Calculated properties

compound; space group; case; functional; remark; result; observed
ScTe (scandium monotelluride); Fm-3m; -; rMS-RPBEl; -; V/N 26 Å^3/atom; ScTe (P63/mmc): volume = 24.71 Å³/atom (293 K, diffraction)
Ni-Cu-Al compound Ni2CuAl5; R3m; (11-20) slab, 4.2-Å-thick slab; PBEsol; -; work function 4.4 eV; -
yttrium indium aluminum nitride Y2InAlN4; Pm; Pb_Al defect, 1 in every 4 substituted; r2SCAN; -; "net spin magnetic moment per cell 0.926 μ_B; maximum atom-resolved spin moment 0.235 μ_B"; -
glaserite-type K3NaMo2O8; P-3m1; S_O defect (3-fold site), 1 in every 24 substituted; MS-PBEl; doubtful: it includes the strain energy of another functional's geometry; substitutional energy 2.1 eV; -
Zr-Ir-Au-Al compound Zr3Ir2AuAl3; P-62m; -; PET-MAD-S 1.6 (machine-learned potential); -; K_0 153 GPa; -
inverse Heusler Fe2CoGe; -; Ga_Co defect, 1 in every 8 substituted; r2SCAN; -; "electronic DOS in a window of about ±0.4 eV centered on the Fermi energy 0.512 states/eV per atom; electron spin polarization in an energy window around E_F -21.75 %; net spin magnetic moment per cell 45.09 μ_B; maximum atom-resolved spin moment 2.848 μ_B"; -
MgOsO4; P2/c; -; vdW-DF2; -; electronic DOS in a window of about ±0.4 eV centered on the Fermi energy 0.598 states/eV per atom; -
S3 Se2 Te1 Zr3; P3m1; P_Se defect (site 2 of 2), 25% P doping; HISS; -; electronic DOS in a window of about ±0.4 eV centered on the Fermi energy 0.127 states/eV per atom; -
Pd-Sn compound PdSn2; Fm-3m; Sn_Pd⁰ defect, Sn-rich limit, 24-atom supercell; HSE06; doubtful: it includes the strain energy of another functional's geometry; defect formation enthalpy ΔH_f 1.5 eV; -
Ca1 Fe2 P1 Si1; I4mm; -; PET-OMat-S (machine-learned potential); -; V/N 15 Å^3/atom; -
Ba-Sr-Rh-Zn compound BaSrRh6Zn4; P6/mmm; -; PET-OMat-S (machine-learned potential); -; "arithmetic mean of the Voigt and Reuss shear moduli 46.79 GPa; Young's modulus (Voigt–Reuss–Hill average) 122.6 GPa; elastic constant C11 161.4 GPa; elastic constant C12 83.14 GPa; elastic constant C13 71.37 GPa; elastic constant C33 197.1 GPa"; -
yttrium scandium oxide YSc4O; Cmcm; In_Y defect, 1 in every 4 substituted; r2SCAN; doubtful: the cells may differ in a second way, such as a distortion that only some of them made, so their differences needn't come from the stated change; substitutional energy -1.2 eV; -
Y-Ga-Al compound Y2Ga3Al3; Pmmm; Ga_Y⁰ defect, supercell size: 32 atoms; PBEsol; -; electronic DOS in a window of about ±0.4 eV centered on the Fermi energy 0.379 states/eV per atom; -
titanium osmium ruthenium silicide TiOsRuSi; F-43m; -; HSE06; -; "calculated widest band gap in the vicinity of the Fermi level 0.822 eV; calculated E_gap (HOMO-LUMO) 0.822 eV"; -
hafnium nickel phosphide HfNi11P; C2/m; V_Ni⁰ defect (next to 1 Hf, 12 Ni and 1 P), 26-atom supercell, elemental reference states; PBEsol; -; defect formation enthalpy ΔH_f 1.4 eV; -
layered perovskite Sr2RuO4; I4/mmm; -; PBEsol+DMFT; -; "largest local d moment surviving at long times in the paramagnet 0.829 μ_B; highest instantaneous on-site magnetic moment of the d electrons 1.730 μ_B"; -
Nb-Rh compound NbRh; -; (101)-oriented film, thickness ≈ 11 Å, V substituted for the outermost Nb; HSEsol; -; net magnetic moment μ 0.4 μB per atom; -
YNiGa; Pnma; neutral Ga vacancy, 24-atom cell, from the pure elements; LDA; doubtful: it includes the strain energy of another functional's geometry; defect formation enthalpy ΔH_f 2.7 eV; -
Zr-Mn-Cu compound ZrMnCu4; F-43m; -; PBEsol; -; formation energy 0.0 eV/atom; -
Ti2AlC MAX phase; -; Bi_Ti defect, 1 in every 16 substituted; PBEsol; -; electronic DOS in a window of about ±0.4 eV centered on the Fermi energy 0.414 states/eV per atom; -
Cs3IrO4; I4/mmm; Cl substituting for O, 1 in 16; PBEsol; doubtful; substitutional energy 0.0 eV; -
Ta-W compound Ta13W3; Amm2; V_Ta⁰ defect (site 3 of 7), supercell size: 32 atoms; r²SCAN+D3(BJ)-ATM; -; electronic DOS in a window of about ±0.4 eV centered on the Fermi energy 1.035 states/eV per atom; -
zirconium nickel phosphide Zr2NiP2; P63/mmc; (11-20) slab, 5.6-Å-thick slab; PBEsol; -; surface energy γ 2.2 J/m²; -
Ba1 O8 P2 Y1; P-3m1; -; r²SCAN+SOC; -; electronic DOS in a window of about ±0.4 eV centered on the Fermi energy 0.767 states/eV per atom; -
W3ReS7Se; P3m1; -; SOGGA11; -; electronic DOS in a window of about ±0.4 eV centered on the Fermi energy 0.217 states/eV per atom; -
Sc-Ag-Zn-Ga compound Sc4Ag2ZnGa; R-3m; (11-20) slab, 9.5-Å-thick slab; r2SCAN; -; surface energy γ 1.3 J/m²; -
Sr2CoZnO2Se2; Cm; F substituting for O (next to 1 Zn), 1 in 8; PBEsol; -; substitutional energy -0.7 eV; -
MgPd5Al4; P4/mmm; (110) surface, 8.6 Å film; HSEsol; -; work function 4.7 eV; -
yttrium iridium phosphide Y2Ir5P2; P4/mmm; V_Ir⁰ defect (12-fold site), supercell size: 36 atoms; r2SCAN; -; "mean radial displacement of the defect's first coordination shell (positive outward) -0.577 angstrom; maximum host-atom displacement 0.709 angstrom"; -
Ga3PAsSb; P1; neutral P vacancy (site 1 of 2), 24-atom cell, from the pure elements; SOGGA; -; defect formation enthalpy ΔH_f 2.8 eV; -
HfOsP; P31m; S substituting for P (next to 6 Hf and 3 Os), 1 in 9; r2SCAN; -; "cell length a 6.360 angstrom; unit-cell parameter c 3.851 angstrom; average bond length at the dopant site (9 nearest neighbors) 2.624 angstrom; lattice volume change on a per-atom basis -0.086 %"; -
C3 Hf3 N1 Zr1; Cm; V_N⁰ defect (next to 3 Hf and 3 Zr), supercell size: 48 atoms; MS0; -; electronic DOS in a window of about ±0.4 eV centered on the Fermi energy 0.155 states/eV per atom; -